Calculated properties

Q: What does HSE06 hybrid DFT give for Pb2Hf2ZrO8 [C2/m] (at 20 GPa)?
A: The calculated E_gap is 4.17 eV.

Q: What does OFR2 give for MgZn2O3 [P3m1]?
A: The calculated E_gap is 1.18 eV.
In experiments on MgZn2O3 (alloy, P63mc), the band gap is 3.99 eV (film, optical transmission).

Q: What does HSE06 hybrid DFT give for Mg2Pb3S4Se [Imm2]?
A: The calculated E_gap is 1.36 eV.

Q: What does DFT-LDA give for Hf3S3Se2Te [P3m1]?
A: The calculated E_gap is 0.00 eV.

Q: What does HSE06 hybrid DFT give for scheelite-type ScVO4 [I4_1/a] (+1% biaxial strain in the (001) plane, other dimensions held)?
A: The calculated E_gap is 4.06 eV.
As measured, unstrained ScVO4 (I41/amd) has an optical gap of 3.49 eV (77 K, lowest band of the luminescence excitation spectrum).

Task: estimate the HSE12 result for Sr2Pd3Ag4 [Fmmm].
Answer: calculated E_gap 0.00 eV

Q: What does PBEsol+SOC give for Ti2FeIr2PdZn2 [P-4m2]?
A: The calculated E_gap is 0.00 eV.

Task: estimate the DFT (PBEsol) result for Ag2SnBi [P3m1].
Answer: calculated E_gap 0.00 eV

Q: What does DFT (PBEsol) give for IrSi [P6_3/mmc]?
A: The calculated E_gap is 0.00 eV.

Q: What does HSE06 hybrid DFT give for Cs3VO4 [Imm2] (on the lattice of Cs3TaO4)?
A: The calculated E_gap is 4.54 eV.

Task: estimate the HSE06 hybrid DFT result for tetrataenite (NiFe).
Answer: calculated E_gap 0.00 eV

Task: estimate the DFT (PBEsol) result for ordered PbSnS1.5Te0.5 [Pmm2] (-1.2% uniaxial strain along [100]).
Answer: calculated E_gap 0.00 eV

Task: estimate the HSE06 hybrid DFT result for SiTe2 [Pa-3] (-1.6% uniaxial strain along [111]).
Answer: calculated E_gap 0.00 eV

Task: estimate the HSE06 hybrid DFT result for AuPbBi [P3m1] (-1% biaxial strain in the (0001) plane).
Answer: calculated E_gap 0.00 eV

Q: What does r2SCAN+D3(BJ) give for Te [Pnnm]?
A: The calculated E_gap is 0.35 eV.
Experiment gives Te (P3121) a band gap of 0.33 eV (bulk).

Task: estimate the HSE06@PBE result for ordered WS0.75Se1.25 [Pm] (+1.6% biaxial strain in the (001) plane, other dimensions held).
Answer: calculated E_gap 1.23 eV